cubic Ba3SiS5 (P-43m, No. 215) was studied in HSE06+BSE, where its reflectance (589 nm) equals 16.72 % and its real part of the complex refractive index at 589 nm equals 2.384. a (010)-oriented monoclinic Fe3Si4 surface (C2/m, No. 12) (slab thickness = 9.0 Å) was studied in PBEsol (remark: doubtful: the cells may be in different spin or electronic states, so their differences needn't come from the stated change), where its work function φ equals 4.7 eV. trigonal PtNi3Cu2Al4 (P3m1, No. 156) was studied in EAM (force field) (remark: without LO-TO splitting), where its highest phonon wavenumber at q = 0 (without LO–TO splitting) equals 337 cm^-1. A free-standing 2D crystal of ordered SnS1.5Te0.5 was studied in HSE06, where its EA equals 5.2 eV. A substitutional B impurity at the Al site in orthorhombic ordered In0.375Ga0.375Al0.25N (C222, No. 21) (doped with 25% boron) was studied in HSE06, where its lattice parameter a equals 9.142 angstrom, its b lattice parameter equals 9.265 angstrom, its c-axis length equals 4.585 angstrom, its mean dopant-site bond length (CN = 4) equals 1.661 angstrom and its change in cell volume per atom equals -3.053 %. a (110)-oriented tetragonal YCuP surface (I41md, No. 109) (slab thickness = 4.1 Å) was studied in PBEsol, where its D(E) averaged from about 0.2 eV below to about 0.2 eV above EF equals 0.598 states/eV per atom. Within r²SCAN, a substitutional Cd impurity at the Zn site in tetragonal AgZnGa (I4mm, No. 107) (1 in every 9 substituted) is found to have a substitution energy E_sub of 0.2 eV. orthorhombic ErCoSi2 (Cmcm, No. 63) was studied in r²SCAN, where its D(E) averaged from about 0.2 eV below to about 0.2 eV above EF equals 0.519 states/eV per atom, its near-EF spin polarization equals -16.55 % and its largest atomic spin magnetic moment equals 2.958 Bohr magnetons. The neutral S vacancy (site 1 of 4) in orthorhombic ordered TiW0.5Mo0.5S4 (Imm2, No. 44) (24-atom supercell) was studied in r2SCAN+D3(BJ), where its average outward breathing displacement of the defect's nearest neighbours equals -0.020 angstrom and its maximum change in position of a host atom equals 0.049 angstrom. orthorhombic ScGa (Cmcm, No. 63) was studied in r²SCAN, where its lattice parameter a equals 4.049 angstrom, its b lattice parameter equals 10.17 angstrom, its c-axis length equals 3.868 angstrom, its ρ_calc equals 4.782 g/cm^3, its avg. NN distance rNN equals 2.698 angstrom and its minimum interatomic distance equals 2.535 angstrom. In the lab, it shows a = 4.022, b = 10.205, c = 3.895 Å (on the paper's own axes). Within PBEsol, monoclinic CdHg3BeSTe4 (Pm, No. 6) is found to have a formation energy referenced to the R3m phases of Cd4BeSTe4 and Hg4BeSTe4 of 5.052 meV per atom. Within PBEsol, the (100) surface of LaRhPdSi2 (I-4m2) (6.2 Å film) is found to have a D(E) averaged from about 0.2 eV below to about 0.2 eV above EF of 0.714 states/eV per atom.